Computed values

PBEsol predicts that LaSr2Ca3 [P4/mmm] (remark: doubtful) has a room-temperature resistivity of 158.0 μΩ·cm. PET-OMAD-S (machine-learned potential) predicts that rock-salt SnTe [Fm-3m] has a Voigt-Reuss-Hill Poisson ratio ν_VRH of 0.286, a longitudinal sound speed in the polycrystalline material of 3.312 km/s, a polycrystalline shear wave velocity of 1.812 km/s and a Debye temperature derived from elastic moduli of 191.5 K. Measurements on it find a Poisson's ratio of 0.267 (isotropic average of measured elastic constants), a longitudinal speed of sound of 3.23 km/s (298 K), a transverse speed of sound of 1750 m/s (ultrasonic pulse echo) and a Debye temperature of 175 K (cubic NaCl, calorimetric, 3-D Debye fit to heat capacity, 50 K to room temperature). r2SCAN+D3(BJ)-ATM predicts that sodium hexafluorohafnate [P-62m, #189] (remark: doubtful) has an effective mass of electrons of 1.72 m0. vdW-DF-C09 predicts that Cd4STe3 [Pmn2_1, #31] has a ΔHf of -0.38 eV atom⁻¹. r2SCAN predicts that InGa3NP2As [Pmm2, #25] (+3% isotropic strain within the (001) plane) has a minimum optical phonon frequency ω_min at the Γ point (imaginary modes negative) of 81.66 1/cm. r2SCAN gives AuCu3Hg4 [P4/mmm] a ΔHf of 0.18 eV atom⁻¹. PET-OMat-S (machine-learned potential) gives K3In2Br5 [I4/mmm] (+3.38% shear strain between [110] and [001]) a minimum optical phonon frequency ω_min at the Γ point (imaginary modes negative) of 17.46 1/cm. PBEsol gives CdZn3S3Se [R3m, #160] a harmonic mean of the directional hole effective masses of 0.303 m0, a Voigt–Reuss–Hill shear modulus of 27.31 GPa, an E_VRH of 72.41 GPa, a single-crystal elastic constant C11 of 110.8 GPa and a single-crystal elastic constant C12 of 48.87 GPa. Stillinger-Weber (force field) predicts that CdZn3Se3Te [Cm, #8] (+1.5% axial strain in the [001] direction) (remark: without LO-TO splitting) has a highest optical phonon frequency at Γ of 318 1/cm. PET-OMAD-S (machine-learned potential) predicts that Ag5Cu3 [P4/mmm, #123] has a ΔHf of 0.08 eV atom⁻¹. LDA predicts that LuCoIrGe2 [I-4m2, #119] (+1.5% isotropic strain within the (001) plane) has a computed bandgap energy of 0.00 eV. GW (G0W0 from PBEsol) gives CsCaAs [P4/nmm, #129] a computed bandgap energy of 2.30 eV. PBEsol+DMFT predicts that Co4AlGa2Ge [Pmmm, #47] has a highest long-lived on-site d-electron moment in the paramagnetic (PM) phase of 0.306 μ_B, a largest instantaneous d-shell magnetic moment of 1.373 μ_B and a quasiparticle mass renormalization of 1.590. PBEsol predicts that LiCdPSe4 [I-4, #82] has an εs of 9.6. r2SCAN gives Mo3Ir [Pm-3n] an average volume per atom of 15.4 Å3/atom. r2SCAN+D3(BJ)-ATM gives strontium orthostannate [Cmce, #64] an εs of 17.3. PBEsol gives ScBiSbInO6 [R3, #146] a ρ_calc of 6.873 g/cm^3, a mean nearest-neighbor separation of 2.076 Å, a cell parameter a of 5.797 Å, a cell parameter along the c axis of 14.61 Å, a mean separation ⟨d⟩ between bismuth and its 6 closest neighbors of 2.417 Å and a mean separation ⟨d⟩ between antimony and its 6 closest neighbors of 2.382 Å. PET-OMAD-S (machine-learned potential) gives K2MgCdAs2 [P-4m2, #115] an average volume per atom of 26.4 Å3/atom. HSE06 gives Si6CSn2Ge3 [C2, #5] (-0.8% isotropic strain within the (001) plane) a computed bandgap energy of 0.49 eV. HSE06 gives Mg2ZnHgS4 [P-42m, #111] a minimum optical phonon frequency ω_min at the Γ point (imaginary modes negative) of 49.21 1/cm. r2SCAN gives TiSi2-type RuAl2 (+1% biaxial strain parallel to (100), zero out-of-plane strain) an E_strain of 3.840 meV per atom and an average in-plane stress (tensile positive) of 4.369 GPa. DSH gives K2Na2SeTe [P4mm, #99] a computed bandgap energy of 3.59 eV. HSE06 predicts that In2Ga3Sb5 [I-4m2, #119] has an average volume per atom of 31.3 Å3/atom. LDA predicts that HfNi5 [Cmmm, #65] (remark: doubtful: it includes the strain energy of another functional's geometry) has a ΔHf of -0.33 eV atom⁻¹.